Simulation summary

(11-20) wurtzite CdS surface, slab thickness = 4.2 Å; LDA; surface energy per unit area 0.48 J/m²
CuGaO<sub>2</sub> [No. 160], freestanding sheet, 2-layer-thick film; LDA (remark: doubtful); vacuum work function 5.16 eV
ordered Mg<sub>0.5</sub>Zn<sub>0.5</sub>O [No. 156]; vdW-DF2; volume per atom 12.9 Å3/atom
HfO<sub>8</sub>Si<sub>2</sub>Sn [No. 119], neutral V<sub>O</sub> (3-fold site), calculated in a cell of 36 atoms; HSE06@PBE; calculated max. energy gap near E<sub>F</sub> 3.083 eV; calculated energy separation between the highest filled and lowest empty states 3.083 eV
CoCu<sub>2</sub> [No. 139]; LDA (remark: doubtful: it includes the strain energy of another functional's geometry); heat of formation 0.14 eV per atom
NiPd2IrGe2 [P4/nmm, #129], (100) surface, 5.6-Å-thick slab; r2SCAN; vacuum work function 4.80 eV
ω-B<sub>2</sub>W; r2SCAN; DOS within ~0.4 eV of E<sub>F</sub> 0.263 states/eV per atom
Na<sub>8</sub>O<sub>12</sub>Sn<sub>3</sub>Ti [No. 5]; PBEsol (remark: doubtful); orientationally averaged effective hole mass (harmonic average) 5.234 m_0
(1 0 0) rutile MnO<sub>2</sub> surface, slab thickness = 8.9 Å; PW91 (remark: not the ground state); magnetization M 1.00 μ_B/atom
TaNbCo4 [F-43m], W substituting for Nb, 1 in 4; PBEsol; unit-cell edge length a 6.626 Å; average bond length at the dopant site (16 nearest neighbors) 2.758 Å; volumetric strain based on volume per atom -0.567 %
RbLi2H3 [P-3m1], (11-20) surface, 6.7 Å film; MACE-MPA-0 (machine-learned potential) (remark: doubtful: the cells may differ in a second way, such as a distortion that only some of them made, so their differences needn't come from the stated change); surface energy per unit area -0.07 J/m²
BiI<sub>6</sub>Sb [No. 149]; PBE+D3(BJ); electron effective mass m* 0.34 m_0
(11-20) CNbTa surface [No. 156], slab thickness = 7.8 Å; PBEsol; surface energy per unit area 3.54 J/m²
(11-20) AlH<sub>3</sub> surface [No. 167], slab thickness = 4.5 Å; PBE; calculated energy band gap 3.03 eV [experiment: bulk AlH3 (R-3c): optical gap = 3.72 eV (powder, UV-vis diffuse reflectance absorption edge)]
NbW2MoSe8 [Pmm2], Cl substituting for Se (next to 2 Mo and 1 W), 1 in 16; PBE (remark: doubtful: it includes the strain energy of another functional's geometry); substitution energy 0.52 eV
ordered GeTe<sub>0.5</sub>Se<sub>0.5</sub> [No. 6]; PET-OMAD-S (machine-learned potential); K<sub>0</sub> 42 GPa [experiment: GeTe0.5Se0.5 (alloy, R3m): bulk modulus = 43 GPa (synchrotron powder XRD in a diamond anvil cell)]